Calculated properties

r²SCAN gives Cr substituting for vanadium (Cr_V) in MoV2Si [P42/mmc, No. 131] (1 in every 16 substituted) an a-axis lattice constant of 4.703 Å, a cell parameter along the c axis of 4.830 Å, a mean dopant–neighbour distance over the 14 closest atoms of 2.750 Å and a per-atom volume change ΔV/V_0 of -0.469 %.
r²SCAN gives Zr substituting for Ta (Zr_Ta) in ordered Ta0.5Nb0.5Ru2Co [Pmm2, No. 25] (1 in every 4 substituted) an a-axis lattice constant of 3.796 Å, a unit-cell edge length b of 3.821 Å, a cell parameter along the c axis of 7.568 Å, a mean dopant–neighbour distance over the 12 closest atoms of 2.756 Å and a per-atom volume change ΔV/V_0 of 0.686 %.
GGA-PBEsol gives Ti substituting for Cr (Ti_Cr) in CrNaRb2Cl6 [Fm-3m, No. 225] (1 in every 4 substituted) an a-axis lattice constant of 10.09 Å, a mean dopant–neighbour distance over the 6 closest atoms of 2.379 Å and a per-atom volume change ΔV/V_0 of 1.061 %.
r²SCAN predicts that orthorhombic barium silicide [Pnma, No. 62] has an a-axis lattice constant of 9.015 Å, a unit-cell edge length b of 6.762 Å and a cell parameter along the c axis of 11.61 Å. Measurements on BaSi2 (Pnma) find a = 8.92, b = 6.75, c = 11.57 Å (diffraction, on the paper's own axes).
r²SCAN predicts that Ni substituting for Cr (Ni_Cr) in CrW3 [Fm-3m, No. 225] (1 in every 8 substituted) has an a-axis lattice constant of 6.199 Å, a mean dopant–neighbour distance over the 8 closest atoms of 2.706 Å and a per-atom volume change ΔV/V_0 of -0.103 %.
r²SCAN predicts that Zr2MgN [R3m, No. 160] has an a-axis lattice constant of 3.294 Å and a cell parameter along the c axis of 23.20 Å.
r²SCAN predicts that NaRb2AsF6 [Fm-3m, No. 225] has an a-axis lattice constant of 8.628 Å.
r²SCAN predicts that Ca substituting for Ba (Ca_Ba) (20-fold site) in Pt3Ba [C2/m, No. 12] (1 in every 9 substituted) has an a-axis lattice constant of 9.642 Å, a unit-cell edge length b of 5.567 Å, a cell parameter along the c axis of 9.561 Å, a mean dopant–neighbour distance over the 20 closest atoms of 3.428 Å and a per-atom volume change ΔV/V_0 of -0.950 %.
r²SCAN predicts that Ga substituting for Zn (Ga_Zn) in ZnCa2SrO4 [Cmcm, No. 63] (Ga doping level: 25%) has an a-axis lattice constant of 3.415 Å, a unit-cell edge length b of 11.45 Å, a cell parameter along the c axis of 11.73 Å, a mean dopant–neighbour distance over the 4 closest atoms of 1.920 Å and a per-atom volume change ΔV/V_0 of 1.806 %.
HSE gives Mo2Hg2O7 [P2/c, No. 13] an a-axis lattice constant of 6.023 Å, a unit-cell edge length b of 4.011 Å and a cell parameter along the c axis of 14.87 Å.
r²SCAN predicts that Sc5SnBi4 [I4/m] has an a-axis lattice constant of 9.471 Å and a cell parameter along the c axis of 5.987 Å.
r²SCAN gives Zr5S2 [C2/c] an a-axis lattice constant of 13.93 Å, a unit-cell edge length b of 6.184 Å, a cell parameter along the c axis of 6.441 Å, a volumetric mass density of 6.284 g/cm3, a nearest-neighbor distance averaged over all atoms of 2.603 Å and an angle β between the conventional lattice vectors a and c of 97.56 °.
r²SCAN predicts that ordered Ga0.75Al0.25Sb [Amm2, No. 38] has an a-axis lattice constant of 4.349 Å, a unit-cell edge length b of 8.693 Å and a cell parameter along the c axis of 12.28 Å.
r²SCAN gives BiLa3S2 [P-3m1, No. 164] an a-axis lattice constant of 4.351 Å, a cell parameter along the c axis of 10.62 Å, a volumetric mass density of 6.579 g/cm3, a nearest-neighbor distance averaged over all atoms of 3.035 Å and a closest atom–atom distance of 2.993 Å.
r2SCAN+rVV10 gives Ta4GeS7 [R3m, No. 160] (two solute atoms far from each other) an a-axis lattice constant of 6.610 Å, a cell parameter along the c axis of 35.96 Å and a d_min(Ge–Ge) of 4.320 Å.
r²SCAN gives vanadium substituting for W in Rh3W [P63/mmc, No. 194] (1 in every 6 substituted) an a-axis lattice constant of 5.453 Å, a cell parameter along the c axis of 4.331 Å, a mean dopant–neighbour distance over the 12 closest atoms of 2.695 Å and a per-atom volume change ΔV/V_0 of -0.684 %.
r²SCAN gives AuSrAs [I41md, No. 109] an a-axis lattice constant of 4.410 Å, a cell parameter along the c axis of 15.48 Å, a volumetric mass density of 7.930 g/cm3, a nearest-neighbor distance averaged over all atoms of 2.826 Å and a closest atom–atom distance of 2.552 Å.
r²SCAN predicts that Al substituting for W in SrWO4 [C2/c] (1 in 4) has an a-axis lattice constant of 7.672 Å, a unit-cell edge length b of 12.00 Å, a cell parameter along the c axis of 5.430 Å, a mean dopant–neighbour distance over the 4 closest atoms of 1.764 Å and a per-atom volume change ΔV/V_0 of -0.140 %.
r²SCAN gives NiRh2Ta [I4/mmm, No. 139] an a-axis lattice constant of 3.905 Å and a cell parameter along the c axis of 7.286 Å.
r²SCAN gives dipotassium diselenide [P-62m, No. 189] an a-axis lattice constant of 8.916 Å and a cell parameter along the c axis of 6.054 Å.
GGA-PBEsol gives Co5Al3 [Cmmm] an a-axis lattice constant of 5.676 Å, a unit-cell edge length b of 7.901 Å, a cell parameter along the c axis of 3.947 Å, a volumetric mass density of 7.047 g/cm3, a nearest-neighbor distance averaged over all atoms of 2.415 Å and a Co–neighbour distance averaged over the 8 closest atoms of 2.431 Å.
r²SCAN predicts that N substituting for S (N_S) in ordered YTe0.5S0.5 [P63/mmc, No. 194] (1 in every 8 substituted) has an a-axis lattice constant of 4.027 Å, a cell parameter along the c axis of 13.95 Å, a mean dopant–neighbour distance over the 6 closest atoms of 2.513 Å and a per-atom volume change ΔV/V_0 of -1.742 %.
r²SCAN predicts that Zr3N2 [R3m] has an a-axis lattice constant of 3.241 Å and a cell parameter along the c axis of 24.05 Å.
r²SCAN gives Au2TlRbI4 [I222, No. 23] an a-axis lattice constant of 8.437 Å, a unit-cell edge length b of 8.765 Å, a cell parameter along the c axis of 8.831 Å, a volumetric mass density of 6.059 g/cm3, a nearest-neighbor distance averaged over all atoms of 2.843 Å and a closest atom–atom distance of 2.592 Å.
r²SCAN gives Mo substituting for Cr (Mo_Cr) in MoSi2-type AlCr2 (Mo doping level: 10%) an a-axis lattice constant of 2.962 Å, a cell parameter along the c axis of 8.678 Å, a mean dopant–neighbour distance over the 4 closest atoms of 2.455 Å and a per-atom volume change ΔV/V_0 of 2.771 %.
r²SCAN gives Cd substituting for Ga (Cd_Ga) in GaZnAu2Sr [I-4m2, No. 119] (1 in every 5 substituted) an a-axis lattice constant of 4.372 Å, a cell parameter along the c axis of 11.43 Å, a mean dopant–neighbour distance over the 4 closest atoms of 2.768 Å and a per-atom volume change ΔV/V_0 of 1.231 %.
r²SCAN predicts that Au5ScY4 [P4/mmm, No. 123] has an a-axis lattice constant of 3.561 Å, a cell parameter along the c axis of 17.59 Å, a volumetric mass density of 10.31 g/cm3, a nearest-neighbor distance averaged over all atoms of 3.050 Å and a closest atom–atom distance of 2.952 Å.
r²SCAN predicts that S substituting for As (site 2 of 5) in Ga2Al4As5Sb [Cm] (1 in 15) has an a-axis lattice constant of 13.46 Å, a unit-cell edge length b of 4.089 Å, a cell parameter along the c axis of 11.47 Å, a mean dopant–neighbour distance over the 4 closest atoms of 2.472 Å and a per-atom volume change ΔV/V_0 of -0.151 %.
r²SCAN predicts that Sn substituting for Bi (Sn_Bi) in BiCu3Se4 [I-42m, No. 121] (1 in every 4 substituted) has an a-axis lattice constant of 5.699 Å, a cell parameter along the c axis of 11.38 Å, a mean dopant–neighbour distance over the 4 closest atoms of 2.597 Å and a per-atom volume change ΔV/V_0 of -1.130 %.
r²SCAN predicts that Sb substituting for Sn (Sb_Sn) (site 2 of 2) in Sn2Cu5Ag [Pmm2, No. 25] (Sb doping level: 12.5%) (remark: doubtful: the cells may differ in a second way, such as a distortion that only some of them made, so their differences needn't come from the stated change) has an a-axis lattice constant of 4.309 Å, a unit-cell edge length b of 5.781 Å, a cell parameter along the c axis of 4.839 Å, a mean dopant–neighbour distance over the 12 closest atoms of 2.907 Å and a per-atom volume change ΔV/V_0 of 0.836 %.
r²SCAN predicts that Hg substituting for Na (Hg_Na) in TlNaO2 [I41/amd, No. 141] (1 in every 8 substituted) has an a-axis lattice constant of 4.782 Å, a cell parameter along the c axis of 9.541 Å, a mean dopant–neighbour distance over the 6 closest atoms of 2.441 Å and a per-atom volume change ΔV/V_0 of 1.600 %.
r²SCAN predicts that Co substituting for Ge (Co_Ge) in nickel orthogermanate [Fd-3m, No. 227] (1 in every 8 substituted) (remark: doubtful: the run may have ended in a false, metastable or unconverged electronic or spin state) has an a-axis lattice constant of 8.216 Å, a mean dopant–neighbour distance over the 4 closest atoms of 1.910 Å and a per-atom volume change ΔV/V_0 of -0.217 %.